First-principles data

crystal & symmetry & experimental value & functional & remark & calculated energy gap [eV] \\
\hline
Cd$_3$Rb$_4$F$_{10}$ & I4/mmm & - & HSE06 & - & 5.4 \\
Rb4CdSb2 & R-3m & - & HSE06 & - & 1.3 \\
Ga$_4$NdNaSe$_8$ & Fddd & - & HSE06 & 4f levels left out & 2.4 \\
Pu$_2$NpK$_3$O$_9$ & P$\bar{3}$m1 & - & r²SCAN & - & 0.8 \\
Lu15ZrO24 & C2 & - & r²SCAN & - & 0.0 \\
Sr3PtGa10O20 & C2/m & - & HSE06 & - & 3.8 \\
CuNi$_2$Se$_2$O$_6$Cl$_2$ & C2/m & - & r2SCAN+U+rVV10 & - & 1.6 \\
SmNdK$_2$S$_4$ & P2/m & - & HSE06 & 4f levels left out & 3.1 \\
CsAuPSe2S & C2/m & - & HSE06 & - & 2.1 \\
Sn$_3$Zn$_4$Ca & P4/mmm & - & r²SCAN & - & 0.0 \\
FeBaF$_6$ & I4/mmm & - & HSE06 & - & 1.8 \\
LiTaSe3 & C2 & - & HSE06 & - & 1.1 \\
Ca3Cu4Zn4 & I-43m & - & r²SCAN & - & 0.0 \\
La$_5$As$_4$O & I4 & - & r2SCAN+rVV10 & - & 0.0 \\
WSn$_3$O$_6$ & C2/c & - & HSE06 & - & 2.7 \\
Tl$_2$UO$_{10}$P$_2$ & P$\bar{1}$ & - & r²SCAN & - & 2.1 \\
BiInCa$_4$ & P4/mmm & - & r²SCAN & - & 0.0 \\
NpNaCsF$_6$ & P$\bar{3}$1c & - & HSE06 & - & 4.2 \\
IrBa$_2$O$_6$ & Fm$\bar{3}$m & - & r²SCAN & - & 0.0 \\
TaK$_2$F$_7$ & Pnma & - & HSE06 & - & 7.9 \\
MnNaRb$_2$F$_6$ & I4/mmm & - & GW (G₀W₀@r2SCAN) & - & 4.8 \\
2-MnP$_4$ & - & MnP4 (monoclinic 8-layer (8L), C2/c): band gap = 0.28 eV (single crystal, thermal gap, twice the resistivity activation energy, resistivity vs temperature) & HSE06 & - & 1.5 \\
GeV(BO3)2 & R-3 & - & r2SCAN+U & - & 2.2 \\
C13H14BClN4O4 & P-1 & - & HSE06 & - & 4.3 \\
Al3RhS6 & R-3 & - & HSE06 & - & 1.9 \\
ordered ScHf$_{0.75}$Zr$_{0.25}$N$_2$ & R$\bar{3}$m & - & HSE06 & - & 0.0 \\
CoPb$_2$TeO$_6$ & R$\bar{3}$ & - & HSE06 & - & 3.4 \\
C$_{16}$H$_{12}$N$_2$NiO$_8$S$_4$ & P$\bar{1}$ & - & r2SCAN+rVV10 & - & 1.3 \\
Tb$_2$PrK$_3$O$_6$ & C2/m & - & HSE06 & 4f levels left out & 5.3 \\
CH$_3$NH$_3$PoI$_3$ & Pm & - & HSE06 & - & 0.0 \\
Sn$_2$Pu & I4$_1$/amd & - & r²SCAN & - & 0.0 \\
MoO$_3$ & Cmcm & MoO3 (orthorhombic alpha-MoO3, Pnma): band gap = 3.2 eV & GW (G₀W₀@r2SCAN) & - & 3.0 \\